Calculated properties

We ran HSE06@PBE on Mg2Cd2Se3Te in Pmm2 and found that its theoretical band gap is 1.7 eV.
When GeSc$_2$SeTe$_3$ in #44 (+1.6% uniaxial strain along [010]) is calculated with LAK, the theoretical band gap is 0.5 eV.
When Ti$_2$Ga in #194 is calculated with LAK, the theoretical band gap is 0.0 eV.
We ran GW (G₀W₀@PBE) on GaAl$_2$P$_3$ in #156 and found that its theoretical band gap is 2.2 eV.
We ran HSE06@PBE on Ba$_3$SrTa$_2$O$_9$ in #164 (+1% biaxial strain in the (11-20) plane) and found that its theoretical band gap is 5.2 eV.
When TiVGe$_2$Si$_2$ in #22 (+1.12% shear strain between [001] and [100]) is calculated with DFT (PBEsol), the theoretical band gap is 0.0 eV.
When Al$_2$Se$_2$ClBr in #25 (+1.2% biaxial strain in the (001) plane) is calculated with PBE0, the theoretical band gap is 2.8 eV.
We ran PBE+D3(BJ) on Li$_2$CuS$_2$ in #115 (P-4m2 order with 33% unlike pairs) and found that its theoretical band gap is 0.0 eV.
When SnSSe in #160 (+1.6% uniaxial strain along [1-100], other dimensions held) is calculated with PBE0@PBE, the theoretical band gap is 1.9 eV. As measured, SnSSe (alloy, P-3m1) has a band gap of 1.59 eV (nanostructure, diffuse reflectance).
We ran DFT (LDA) on WMoO$_4$ in #8 (at 1.5 GPa) and found that its theoretical band gap is 0.8 eV.
We ran DFT (r2SCAN) on Ga$_4$AlAs$_5$ in #44 and found that its theoretical band gap is 1.2 eV. Experimentally, Al0.2Ga0.8As (alloy, F-43m) has a band gap of 1.7 eV (film, host layers of quantum well solar cell).
When Si$_3$Ge$_3$N$_8$ in #6 (+1.5% shear strain between [100] and [010]) is calculated with DFT (PBE), the theoretical band gap is 3.1 eV.